DFT results

crystal & symmetry & case & method & remark & computed smallest valence-to-conduction band gap at the same k-point [eV] & experiment \\
\hline
B3 BeSe & - & under 8 GPa pressure & PBEsol & - & 4.842 & BeSe (zincblende, F-43m) at ambient pressure: smallest direct gap = 5.5 eV (direct gap at zone centre) \\
K2AuP & Cmcm & - & WC & - & 0.866 & - \\
CaCSe3 & R-3c & - & HSE06@PBE & - & 1.971 & - \\
2H-SiC & P63mc & - & HSE06@PBE & - & 5.071 & SiC (3C, F-43m): smallest direct gap = 6.0 eV (298 K) \\
tetragonal ordered Ga$_{0.5}$Al$_{0.5}$Sb & P-4m2, No. 115 & under 2 GPa pressure & SCAN & - & 0.796 & - \\
cubic CaCl$_2$ & Fm-3m, No. 225 & - & LDA & - & 4.455 & CaCl2 (Pnnm): band gap = 10.5 eV (single crystal, XPS and quantum yield) \\
antifluorite Li$_2$O & - & - & HSE06 & - & 7.134 & - \\
cubic GaP & - & +1.6% (001) biaxial strain, out-of-plane dimension fixed & AM05 & - & 1.560 & unstrained GaP (F-43m): smallest direct gap = 2.74 eV \\
cubic SrF$_2$ & - & -3.6% (001) biaxial strain, out-of-plane dimension fixed & PBE & - & 7.120 & - \\
LiBaAs & P63/mmc & - & HSE06@PBE & - & 1.516 & - \\
rutile SnO$_2$ & P4$_2$/mnm, No. 136 & - & PBE+D3(BJ) & - & 0.789 & band gap = 3.6 eV (bulk) \\
hexagonal La$_2$O$_2$S & - & under 6 GPa pressure & mBJ & - & 4.278 & - \\
AlB2N2P & P3m1 & -3% biaxial strain in the (0001) plane, other dimensions held & HSEsol & doubtful: the gap is so narrow that the bands may be crossed or inverted & 2.450 & - \\
CdMgS2 & P3m1 & - & PBEsol & - & 1.889 & - \\
trigonal SrMg$_2$N$_2$ & P-3m1, No. 164 & - & r2SCAN & - & 2.421 & - \\
rock-salt CdS & Fm-3m & - & r2SCANh & - & 3.146 & CdS (greenockite, P63mc): band gap = 2.4 eV \\
trigonal Cs$_2$PtC$_2$ & P-3m1, No. 164 & - & GW (G₀W₀@LDA) & - & 1.775 & - \\
rhombohedral B$_6$P & R-3m, No. 166 & - & HSE06@PBE & - & 3.476 & - \\
Nowotny–Juza LiZnN & - & - & HSE06 & - & 1.933 & band gap = 1.98 eV (photoacoustic spectroscopy) \\
rhombohedral InOF & R-3m, No. 166 & - & HSE06@PBE & - & 3.450 & - \\
trigonal AlBPSb & P3m1, No. 156 & cell parameters taken from GaBPSb & HSE06@PBE & - & 1.844 & - \\
rhombohedral AlBN$_2$ & R3m, No. 160 & ε_[0001] = -0.5%, uniaxial & PBE0@PBE & - & 6.047 & - \\
hexagonal CaCuN & P6$_3$/mmc, No. 194 & - & HSE06 & - & 0.654 & - \\
orthorhombic In$_2$AlSb$_3$ & Imm2, No. 44 & - & HSE06@PBE & - & 0.854 & - \\